Calculations on the (100) surface of Pb2SSe (space group P4/nmm) (8.6 Å film) with HSE06@PBE yield an ionization energy of 4.92 eV.
Calculations on MgSSeZn (space group P3m1, trigonal) with SevenNet-0 (machine-learned potential) yield an average volume per atom of 23.4 Å^3/atom.
With DFT-PBE, we obtain for the point defect N$_{O}$ (site 4 of 4) in Cu$_2$GaInO$_4$ (space group P$\bar{6}$m2, hexagonal) (1 in every 24 substituted) a total magnetization of the cell of 1 Bohr magnetons and a maximum spin magnetic moment on a single atom of 0.174 Bohr magnetons.
Calculations on C$_5$Ta$_4$Zr (space group Immm, orthorhombic) with DFT-PBE yield an E$_f$ of -0.73 eV atom⁻¹.
With DFT-HSE06, we obtain for a (100) slab of thorium oxyselenide (ThOSe) (space group P4/nmm, tetragonal) (d$_{slab}$ = 6.0 Å) an ionization energy of 5.17 eV.
Calculations on a GeNi$_2$Si(010) slab (space group Pmc2$_1$, orthorhombic) (d$_{slab}$ = 17.2 Å) with DFT-PBE yield a mean nearest-neighbour distance of 2.309 Å, a distance between the top and bottom atomic planes of the slab of 15.72 Å and a minimum distance between any two atoms of 2.230 Å.
Calculations on a rutile zinc fluoride(110) slab (d$_{slab}$ = 10.0 Å) with HSE06@PBE yield a calculated band-gap energy of 5.51 eV. Experiment gives bulk ZnF2 (P42/mnm) a band gap of 7.0 eV.
Calculations on a neutral Hf vacancy (site 2 of 2) in Hf2CuAl3 (space group Cm) (36-atom cell, from the pure elements) with DFT-PBEsol yield an E$_f$ of 2.73 eV.
With DFT (LDA), we obtain for the (100) surface of Zr2Si3Ge (space group C2) (4.5 Å film) a density of states N(E) averaged over approximately E$_F$ ± 0.2 eV of 0.597 states/eV per atom.
With DFT (LDA), we obtain for an AgTi$_3$(111) slab (space group Pm$\bar{3}$m, cubic) (d$_{slab}$ = 4.7 Å) a work function of 3.94 eV.
With MACE-MPA-0 (machine-learned potential), we obtain for scheelite-type calcium selenate an E$_f$ of -1.80 eV atom⁻¹. In experiments on CaSeO4 (phase not stated), the formation enthalpy is -265.25 kcal/mol (298 K).
With vdW-DF-cx, we obtain for the point defect v$_{Hf}^{0}$ (next to 6 N) in CHf$_3$N$_2$ (space group P$\bar{3}$m1, trigonal) (24 atoms per supercell) a density of states N(E) averaged over approximately E$_F$ ± 0.4 eV of 0.168 states/eV per atom.
With PBE+D3, we obtain for a BiGaIIn(10$\bar{1}$0) slab (space group P6$_3$mc, hexagonal) (d$_{slab}$ = 8.8 Å) (remark: doubtful: it includes the strain energy of another functional's geometry) an E$_{surf}$ of 0.27 J/m2.
Calculations on an isolated sheet of indium monosulfide (InS) (space group R3m, rhombohedral) (1-layer-thick film) with HSE06@PBE yield an ionization energy of 6.92 eV.
Calculations on Zn2SeTe (space group P3m1) with HSE06@PBE yield a calculated band-gap energy of 1.32 eV. Experimentally, ZnSe0.5Te0.5 (alloy, F-43m) has a band gap of 2.12 eV.
With r²SCAN+D3(BJ), we obtain for H4SnN2F2 (space group C2/m) a calculated minimum direct band gap of 3.883 eV.
With DFT-PBE, we obtain for a (110) film of KCl (about 8 Å thick, with Na for the outermost K) a calculated minimum direct band gap of 3.423 eV.
With r²SCAN+rVV10, we obtain for a N$_6$Ti$_5$V(100) slab (space group C2/m, monoclinic) (d$_{slab}$ = 18.8 Å) a density of states N(E) averaged over approximately E$_F$ ± 0.2 eV of 0.452 states/eV per atom.
With DFT-PBEsol, we obtain for a MoN$_2$Ta(10$\bar{1}$0) slab (space group P$\bar{3}$m1, trigonal) (d$_{slab}$ = 10.0 Å) (remark: doubtful: it includes the strain energy of another functional's geometry) an E$_{surf}$ of 2.26 J/m2.
With revPBE, we obtain for the point defect v$_{Si}^{0}$ (site 5 of 5) in Ge$_3$Si$_5$ (space group R3m, rhombohedral) (32-atom host supercell, Si-rich regime) (remark: doubtful: it includes the strain energy of another functional's geometry) an E$_f$ of 2.86 eV.
Calculations on hexagonal close-packed nickel with DFT-PBE yield a density of states N(E) averaged over approximately E$_F$ ± 0.2 eV of 1.948 states/eV per atom, a mean carrier speed at the Fermi energy of 2.188 10⁵ m/s, a spin polarization near E$_F$ of -82.91 % and a maximum spin magnetic moment on a single atom of 0.650 Bohr magnetons. In the lab, Ni (Fm-3m) shows an ordered moment of 0.6 μB (for Ni, reduced to saturation at 0 K).
Calculations on BiGaIrNi (space group Pmn2$_1$, orthorhombic) with r²SCAN+rVV10 yield a density of states N(E) averaged over approximately E$_F$ ± 0.2 eV of 0.487 states/eV per atom.
With revPBE, we obtain for a Sb$_4$Se$_3$Te$_3$(010) slab (space group C2/m, monoclinic) (d$_{slab}$ = 8.3 Å) (remark: doubtful: it includes the strain energy of another functional's geometry) an E$_{surf}$ of 0.07 J/m2.
Calculations on an isolated sheet of GST124 (GeSb$_2$Te$_4$) (space group R3m, rhombohedral) (1-layer-thick film) with optB88-vdW yield an E$_f$ of -0.06 eV atom⁻¹.
Calculations on a (110) slab of cadmium oxide (CdO) (space group Fm$\bar{3}$m, cubic) (d$_{slab}$ = 15.2 Å) with DFT-PBEsol yield a work function of 5.03 eV.
With DFT-PBE, we obtain for a neutral As-on-Sn antisite (next to 6 As) in Sn4As3P (space group Pm-3m) (32-atom cell, from the pure elements) (remark: doubtful) an E$_f$ of 0.39 eV.
With DFT-PBE, we obtain for the (11-20) surface of PdTeSe (space group P3m1) (7.9 Å film) a density of states N(E) averaged over approximately E$_F$ ± 0.2 eV of 0.517 states/eV per atom.
Calculations on the point defect Al$_{Si}$ in CO$_4$Si (space group C222$_1$, orthorhombic) (1 in every 4 substituted) with DFT-PBEsol yield an a-axis lattice constant of 6.340 Å, a b-axis length of 6.366 Å, a length of lattice vector c of 6.267 Å, an average distance from the dopant site to its 4 nearest neighbors of 1.752 Å and a relative change in volume per atom of 3.340 %.
With DFT-PBEsol, we obtain for an O$_4$SiSn(100) slab (space group I$\bar{4}$, tetragonal) (d$_{slab}$ = 8.0 Å) an ionization energy of 8.43 eV.
Calculations on a GaLa$_3$(111) slab (space group Pm$\bar{3}$m, cubic) (d$_{slab}$ = 14.3 Å) with LDA (VWN) (remark: doubtful: it includes the strain energy of another functional's geometry) yield an E$_{surf}$ of 0.90 J/m2.
Calculations on Cu3Ru (space group Pm-3m) with DFT-PBE yield a density of states N(E) averaged over approximately E$_F$ ± 0.4 eV of 0.942 states/eV per atom.
Calculations on an Al$_2$CuNiPt(11$\bar{2}$0) slab (space group P3m1, trigonal) (d$_{slab}$ = 6.1 Å) with DFT-PBEsol yield an E$_{surf}$ of 1.68 J/m2.